Computed values

CuCrO2 (C2/m)
functional: PBE
volume per atom: 11 Å³/atom
lab value: CuCrO2 (R-3m): volume 10.91 Å³/atom (diffraction)

hexagonal ruthenium(III) bromide (No. 193), +2.4% biaxial strain in the (0001) plane
functional: r2SCAN+D3(BJ)
volume per atom: 27 Å³/atom
lab value: unstrained RuBr3 (P63/mcm): volume 26.69 Å³/atom (293 K, diffraction)

rhombohedral As7 Ga3 In4 (No. 160), R3m order with 29% unlike pairs
functional: PBE
volume per atom: 27 Å³/atom

tetragonal copper scandium oxide (No. 123)
functional: LDA
volume per atom: 10 Å³/atom
lab value: CuScO2 (P63/mmc): volume 12.79 Å³/atom (300 K, diffraction)

Ni2GeSi (Pmn21), +1% biaxial strain in the (010) plane
functional: PET-OMat-S (machine-learned potential)
volume per atom: 13 Å³/atom

tetragonal hafnium titanate (No. 119), +2% biaxial strain in the (001) plane
functional: PBE+U
volume per atom: 13 Å³/atom

cubic rubidium molybdate (No. 227)
functional: PBEsol
volume per atom: 19 Å³/atom
lab value: Rb2MoO4 (C2/m): volume 20.24 Å³/atom (diffraction)

rhombohedral aluminum oxide (No. 160), +2.4% uniaxial strain along [0001]
functional: PET-MAD-S 1.6+D3(BJ) (machine-learned potential)
volume per atom: 9 Å³/atom
lab value: unstrained Al2O3 (R-3c): volume 8.48 Å³/atom (diffraction)

CuAu-ordered Ga2SbAs, +0.5% biaxial strain in the (001) plane
functional: PBE
volume per atom: 27 Å³/atom

LaPd2As2 (I4/mmm), -2% biaxial strain in the (001) plane
functional: PET-OMAD-S (machine-learned potential)
volume per atom: 19 Å³/atom

monoclinic Al8 C3 Si3 (No. 12)
functional: PET-OMat-S (machine-learned potential)
volume per atom: 16 Å³/atom

tetragonal B2 Mo5 Si1 (No. 140)
functional: PBEsol
volume per atom: 12 Å³/atom
lab value: volume 12.46 Å³/atom (diffraction)

cubic Cu2 In1 Mn1 (No. 225)
functional: PBE
volume per atom: 15 Å³/atom
lab value: volume 14.80 Å³/atom (diffraction)

trigonal Al1 C1 Cr1 Ti1 (No. 156), P3m1 order with 33% unlike pairs
functional: PBEsol
volume per atom: 12 Å³/atom

tetragonal Pt1 Y1 Zn1 (No. 107)
functional: PET-MAD-S 1.6 (machine-learned potential)
volume per atom: 19 Å³/atom

tetragonal Co1 Ni1 O2 (No. 123)
functional: PBE
remark: not the ground state; doubtful
volume per atom: 9 Å³/atom

orthorhombic Hf1 O9 Pb3 Ti2 (No. 65), at 4 GPa
functional: SevenNet-l3i5 (machine-learned potential)
volume per atom: 13 Å³/atom

rhombohedral Al7 As4 Sb3 (No. 160), -1.5% biaxial strain in the (0001) plane
functional: MACE-MPA-0+D3(BJ) (machine-learned potential)
volume per atom: 25 Å³/atom

tetragonal Cd1 Cu1 O4 Pb2 (No. 99), at 1 GPa
functional: rev-vdW-DF2
volume per atom: 17 Å³/atom

cubic silver(I) oxide (No. 224)
functional: PBE+D3(BJ)
volume per atom: 18 Å³/atom
lab value: volume 17.50 Å³/atom (diffraction)

gold
functional: PBEsol
volume per atom: 17 Å³/atom
lab value: volume 16.96 Å³/atom (diffraction)

ZrNiAl-type YPdAl
functional: SevenNet-l3i5 (machine-learned potential)
volume per atom: 20 Å³/atom

monoclinic Ge1 Mo1 Si3 Ti3 (No. 6)
functional: PBE
volume per atom: 15 Å³/atom

trigonal C8 Pb1 Si7 (No. 156)
functional: PBE
volume per atom: 11 Å³/atom

orthorhombic Ti3 W3 Zn4 (No. 38)
functional: PBE
volume per atom: 15 Å³/atom

cubic Mg3 Te4 Zn1 (No. 215), +1% biaxial strain in the (111) plane
functional: TPSS
volume per atom: 33 Å³/atom

monoclinic Al1 As3 Ga1 In1 (No. 8)
functional: PBEsol
volume per atom: 24 Å³/atom

monoclinic S5 Se3 Zr4 (No. 8)
functional: MACE-MPA-0 (machine-learned potential)
volume per atom: 26 Å³/atom

rhombohedral Cd1 Se3 Te4 Zn6 (No. 160), +3% biaxial strain in the (0001) plane
functional: PET-MAD-S 1.6 (machine-learned potential)
volume per atom: 28 Å³/atom

MoN (P63/mmc), +0.8% biaxial strain in the (0001) plane
functional: r2SCAN
volume per atom: 10 Å³/atom
lab value: unstrained MoN (P63mc): volume 10.01 Å³/atom (diffraction)

rhombohedral Bi2 Fe1 Mn1 O6 (No. 146), -3% biaxial strain in the (0001) plane
functional: SevenNet-l3i5 (machine-learned potential)
volume per atom: 12 Å³/atom

monoclinic Al1 Br2 Cl2 Cu1 (No. 8)
functional: PBE+D3(BJ)
volume per atom: 23 Å³/atom